C6H7N3O2 (P21/c): calculated and measured properties

Volume
- calculated, r2SCAN+rVV10: 8.85 Å³/atom
- measured: 9.10 Å³/atom (293 K, diffraction)
- measured: 9.18 Å³/atom (298 K, diffraction)